{"formula": "Cu4AgGa", "sg": "No. 65", "xc": "DFT-HSE06", "remark": "without LO-TO splitting", "highest-frequency Γ mode without LO–TO splitting [1/cm]": 214}
{"formula": "CdZn3SiO6", "sg": "No. 160", "xc": "DFT-r2SCAN", "harmonic average of the effective mass of holes over crystal directions [m_e]": 0.715}
{"formula": "C20H20S2", "sg": "No. 2", "xc": "PET-MAD-S 1.6+D3(BJ) (machine-learned potential)", "remark": "doubtful: it relaxed to a cell whose proportions differ from the given one's by over 8%", "cell volume per atom [Å³/atom]": 9.5, "experiment": "volume 10.03 Å³/atom (300 K, diffraction)"}
{"formula": "TiNb3Co7Pt", "sg": "No. 160", "xc": "DFT-PBEsol", "DOS within ~0.4 eV of EF [states/eV per atom]": 1.380}
{"formula": "C7H8N4Te", "sg": "No. 4", "case": "-1% equibiaxial strain in (010)", "xc": "HISS", "remark": "doubtful", "harmonic average of the effective mass of holes over crystal directions [m_e]": 8.936}
{"formula": "Mg2Hg3Zn2Te7", "sg": "No. 160", "xc": "SevenNet-0+D3(BJ) (machine-learned potential)", "cell volume per atom [Å³/atom]": 32.4}
{"formula": "MgHgZnSe3", "sg": "No. 44", "xc": "DFT (LDA)", "effective mass of electrons [m_e]": 0.08}
{"formula": "La3Au3Bi2AsH3", "sg": "R3", "xc": "DFT-r2SCAN", "remark": "doubtful", "effective mass of electrons [m_e]": 0.94}
{"formula": "LaAgTiO4", "sg": "No. 129", "xc": "DFT-HSE06", "calculated Eg^dir [eV]": 3.168}
{"formula": "C5FeO5", "sg": "C2/c", "case": "at 0.5 GPa", "xc": "rVV10", "remark": "doubtful", "harmonic average of the effective mass of holes over crystal directions [m_e]": 5.545}
{"formula": "t-ZrO2", "case": "shear strain of +2.25% between the [001] and [110] directions", "xc": "MS1", "effective mass of electrons [m_e]": 0.84}
{"formula": "Cs2TaBr6", "sg": "Fm-3m", "xc": "DFT-PBEsol", "cell volume per atom [Å³/atom]": 33.5}
{"formula": "BaAl4", "sg": "No. 139", "case": "-0.75% equibiaxial strain in (001)", "xc": "PET-OMAD-S (machine-learned potential)", "lowest q = 0 optical phonon frequency ν_opt (minus sign if imaginary) [1/cm]": 75.01}
{"formula": "Ba3Ga2O6", "sg": "No. 139", "case": "at 10 GPa", "xc": "DFT-PBEsol", "harmonic average of the effective mass of holes over crystal directions [m_e]": 1.140}
{"formula": "ZrS2", "sg": "No. 186", "xc": "r²SCAN+D3(BJ)", "cell volume per atom [Å³/atom]": 23.0}
{"formula": "CsPrS2", "sg": "No. 166", "xc": "PBEsol+SOC", "net magnetic moment μ [Bohr magnetons per atom]": 0.49}
{"formula": "VCu8", "sg": "I4/mmm", "case": "+1.5% uniaxial strain along [001]", "xc": "DFT-PBEsol", "remark": "not the ground state", "cell volume per atom [Å³/atom]": 11.7}
{"formula": "La3SiN", "sg": "No. 63", "xc": "DFT-PBEsol", "DOS within ~0.2 eV of EF [states/eV per atom]": 0.946}
{"formula": "SrCuSe2", "sg": "No. 63", "case": "+1.2% equibiaxial strain in (001)", "xc": "DFT-HSE06", "calculated band gap [eV]": 0.00}
{"formula": "CH6BF4N3", "sg": "R3m", "case": "at 4 GPa", "xc": "HSE06+D3", "calculated Eg^dir [eV]": 7.418, "harmonic average of the effective mass of holes over crystal directions [m_e]": 2.816, "experiment": "CH6BF4N3 (R3m) at ambient pressure: optical gap 6.42 eV (UV transmission cut-off edge)"}
{"formula": "WMo4Si3", "sg": "I4/mcm", "case": "+0.75% shear strain between [100] and [001]", "xc": "DFT-r2SCAN", "mean nearest-neighbor separation [Å]": 2.510, "shortest Si–neighbor distance in the first coordination shell [Å]": 2.468, "longest Si–neighbour distance in the first coordination sphere [Å]": 2.830}
{"formula": "GaSb2Se", "sg": "C2/m", "case": "started as P-1", "xc": "SevenNet-l3i5 (machine-learned potential)", "remark": "doubtful: it relaxed to a cell whose proportions differ from the given one's by over 8%", "cell volume per atom [Å³/atom]": 33.5}
{"formula": "C12H10As2Te2", "sg": "No. 1", "xc": "DFT (LDA)", "effective mass of electrons [m_e]": 2.83}
{"formula": "BaIrRhO6", "sg": "No. 149", "case": "at 4 GPa", "xc": "LAK", "calculated band gap [eV]": 0.00}